DFT-r2SCAN run on orthorhombic W4Ru2CoCu (space group Amm2), uniaxial [001] strain of -1% finished: calculated Eg = 0.00 eV
PBEsol+SOC run on tetragonal LaPt2Ge2 (space group I4/mmm) finished: calculated Eg = 0.00 eV; vs experiment: LaPt2Ge2 (P21/c): band gap 0 eV (a metal, no gap)
DFT-HSE06 run on monoclinic Fe5Co2Ni5 (space group C2/m), [010]–[001] shear strain: +1.12% finished: calculated Eg = 0.00 eV
B1WC run on tetragonal Zn2OS (space group I-42d) finished: calculated Eg = 2.35 eV; vs experiment: ZnO0.5S0.5 (alloy): band gap 2.6 eV (film)
PBE0 run on orthorhombic InGaN2 (space group Pmc2_1) finished: calculated Eg = 2.14 eV; vs experiment: In0.5Ga0.5N (alloy, wurtzite, P63mc): band gap 1.75 eV (film, 295 K, optical absorption)
DFT-PBEsol run on trigonal PbZn2S3 (space group P3m1) finished: calculated Eg = 0.74 eV
DD-RSH-CAM run on rhombohedral PbBi2S4 (space group R-3m), -3% (0001) biaxial strain finished: calculated Eg = 1.40 eV
DFT-HSE06 run on hexagonal GdSH (space group P-6m2) finished: calculated Eg = 1.99 eV
HISS run on triclinic C7H9NO2S (space group P1), under 2 GPa finished: calculated Eg = 5.22 eV
DFT-r2SCAN run on cubic IrRu7 (space group Fm-3m), [110]–[001] shear strain: +1.5% finished: calculated Eg = 0.00 eV
DFT-r2SCAN run on hexagonal Hf3Zr3GaBi2 (space group P-62m), +1.5% (11-20) biaxial strain finished: calculated Eg = 0.00 eV
MS2 run on NbAs2 (space group Pa-3) finished: calculated Eg = 0.00 eV; vs experiment: NbAs2 (C2/m): band gap 0 eV (a metal, no gap)
rVV10 run on monoclinic perchlorobenzene (C6Cl6) (space group P2_1/c) finished: calculated Eg = 3.06 eV
GW (G0W0@r2SCAN) run on eriochalcite (H4CuO2Cl2) finished: calculated Eg = 4.31 eV
DFT-HSE06 run on monoclinic Cs2Rh2NiS4 (space group Cm) finished: calculated Eg = 0.49 eV
DFT-HSE06 run on orthorhombic Rb2Zn3Cd5P2As4 (space group Fmm2), fixed Cs2Zn3Cd5P2As4 cell finished: calculated Eg = 0.95 eV
DFT-HSE06 run on orthorhombic Nb2WVO8 (space group Cmmm) (remark: not the ground state; doubtful) finished: calculated Eg = 0.66 eV
LAK run on monoclinic AgCuO2 (space group P2_1/c) (remark: doubtful: the gap is so narrow that the bands may be crossed or inverted) finished: calculated Eg = 0.11 eV
DFT-PBEsol run on orthorhombic Hf2Ti2In (space group Pmmm) finished: calculated Eg = 0.00 eV
DFT-PBEsol run on Pb4SSeTe2 (space group Imma) finished: calculated Eg = 0.38 eV
DFT-PBEsol run on orthorhombic Cu2GaAlSe4 (space group Aem2), +2.4% (001) biaxial strain finished: calculated Eg = 0.00 eV; vs experiment: unstrained CuAl0.5Ga0.5Se2 (alloy): band gap 2.21 eV (single crystal, 10 K, from A exciton series, wavelength-modulated reflectivity)
DFT-HSE06 run on tetragonal Sc3Ru2Ga (space group P4/mmm), biaxially strained by +2% in the (001) plane, cell otherwise fixed finished: calculated Eg = 0.00 eV
evGW@r2SCAN run on triclinic C3H5NTe2 (space group P-1), under 1 GPa finished: calculated Eg = 4.00 eV
TASK run on cubic K2CaPbBr6 (space group Fm-3m) finished: calculated Eg = 5.37 eV
HISS run on hexagonal Pd3Ga (space group P6_3/mmc) finished: calculated Eg = 0.00 eV
DFT-HSE06 run on Au4SnSb (space group P4mm) finished: calculated Eg = 0.00 eV
DD-r2SCANH run on rhombohedral Li7TaO6 (space group R3), [11-20]–[1-100] shear strain: +1.5% finished: calculated Eg = 7.58 eV
DFT-PBEsol run on tetragonal Sr3NiN2O (space group P4/mmm), -0.75% (001) biaxial strain finished: calculated Eg = 0.20 eV
DFT-r2SCAN run on orthorhombic tricopper germanide, uniaxial [100] strain of -2% finished: calculated Eg = 0.00 eV
SCAN0 run on AlBrI2 (space group P-1), at 8 GPa finished: calculated Eg = 2.44 eV
B3LYP run on triclinic SnPbCd2Br4I4 (space group P-1), +1.5% (100) biaxial strain finished: calculated Eg = 3.23 eV
HSE06+D3(BJ) run on Ta4SeS11 (space group Pm) finished: calculated Eg = 0.44 eV